crystal, case, theory, calculated band gap [eV], measured
MgGeO3 ilmenite, -2% uniaxial strain along [0001], r2SCAN0, 7.20, "unstrained MgGeO3 (Pbca): optical gap = 5.68 eV (polycrystal, 295 K, diffuse reflectance)"